compound  space group  system  method  remark  result  expt.
eulytine (Bi4O12Si3)  -  Re-on-Bi substitution, substituted fraction x = 1/8  PBEsol  doubtful  theoretical widest gap near the Fermi level 1.793 eV  undoped Bi4O12Si3 (I-43d): optical gap 4.35 eV (single crystal, transmission cut-off wavelength)
rhombohedral As2BaLi4  R-3m, rhombohedral  Te-on-As substitution, substituted fraction x = 1/14  LDA  -  theoretical widest gap near the Fermi level 0.603 eV; theoretical gap between filled and empty levels 0.000 eV  -
hexagonal ClHOSr  P63mc, hexagonal  -  HSE06  -  theoretical widest gap near the Fermi level 6.588 eV; theoretical gap between filled and empty levels 6.588 eV  -
orthorhombic FrI4Tl3  Cmmm, orthorhombic  -  HSE06  -  theoretical widest gap near the Fermi level 3.298 eV; theoretical gap between filled and empty levels 3.298 eV  -
Sr2HfPbO6  P21/c  F substituting for O (site 2 of 3), 1 in 24  PBEsol  -  theoretical widest gap near the Fermi level 1.630 eV; theoretical gap between filled and empty levels 0.000 eV  -
monoclinic GaIn7P6Sb2  Cm, monoclinic  Al-on-In substitution (site 4 of 5), substituted fraction x = 1/14  HSE06  -  theoretical widest gap near the Fermi level 1.058 eV; theoretical gap between filled and empty levels 1.058 eV  -
hexagonal O3Y2  P-3m1, trigonal  Mo-on-Y substitution, substituted fraction x = 1/12  HSE06  -  theoretical widest gap near the Fermi level 3.647 eV; theoretical gap between filled and empty levels 3.647 eV; net spin moment of the cell 3 μB  undoped O3Y2 (cubic, Ia-3): band gap 5.6 eV
cubic CaF2  Fm-3m, cubic  O-on-F substitution, doped with 12.5% oxygen  HSE06  doubtful: the cell's symmetry or starting geometry may have kept it from a lower structure  theoretical widest gap near the Fermi level 6.556 eV; theoretical gap between filled and empty levels 0.000 eV  undoped CaF2 (Fm-3m): band gap 12.0 eV (approximate value)